Simulation summary

When MgNiP2O7 [C2] is calculated with r2SCAN+U, the largest sphere-integrated spin magnetic moment is 1.74 Bohr magnetons.
We ran DFT-r2SCAN on CrCoAs [P-62m] and found that its unscreened plasma frequency is 2.47 eV, its Fermi-surface rms average of vF is 2.70 ×10⁵ m/s, its ρ0λ product is 27.3 ×10⁻¹⁶ Ω m², its minimum plasma frequency is 2.16 eV, its largest principal plasma frequency is 3.00 eV and its ρ0λ along the best axis is 14.7 ×10⁻¹⁶ Ω m².
We ran r2SCAN+rVV10 shifted to the HSE06 gap on C12H8ClNO5S [P-1] and found that its principal refractive index at 589 nm (axis inclined 17° to c) is 1.64, its index of refraction at 16° to the b-axis for a wavelength of 589 nm is 1.89 and its n(589 nm) at 26° from the a axis is 2.02.
We ran DFT-r2SCAN on Cu2AgAl [Pmmn] and found that its reflectance at a wavelength of 450 nm is 30 %, its reflectance at a wavelength of 550 nm is 74 %, its reflectance at a wavelength of 633 nm is 86 % and its reflectance at a wavelength of 650 nm is 87 %.
When C11H11NO2 [P21] is calculated with r2SCAN+rVV10, the mh* (∥ b) is 1.1 m_0 and the mh* along a is 4.4 m_0.
When KTl2YBr6 [R3] is calculated with r2SCAN+rVV10, the Br 4p orbital occupancy per atom is 5.5 and the mean energy of the filled bromine 4p states measured from the valence band edge is -1.35 eV.
We ran DFT-HSE06 on GaSb [R-3m] and found that its theoretical bandgap energy is 0.5 eV. As measured, GaSb (zinc blende, F-43m) has a band gap of 0.72 eV (300 K, optical absorption).
We ran r2SCAN+rVV10 on Cs2USb2S6 [C2/m] and found that its enthalpy of formation is -1.0 eV per atom.
When BaCaMoF7 [P21/c] is calculated with r2SCAN+U, the cell volume per atom is 15 Å3/atom.
When MgPd2Ga5 [Immm] is calculated with DFT-r2SCAN, the unscreened Drude plasma energy is 5.81 eV, the minimum unscreened ħω_p over polarizations is 4.86 eV, the ħω of the lowest plasmon is 14.45 eV, the −Re(ε)/Im(ε) at a wavelength of 633 nm is 0.62, the solar absorptance of an opaque sample is 29 % and the light transmittance τv of a 10 nm layer is 19 %.
We ran DFT-r2SCAN on SrBi2Mo4O16 [C2/c] and found that its effective mass of electrons along the crystallographic a axis is 1.2 m_0 and its b-axis electron effective mass is 6.6 m_0.
When C4H4CaO6 [C2/c] is calculated with r2SCAN+rVV10, the CBM effective mass is 7.30 m_0.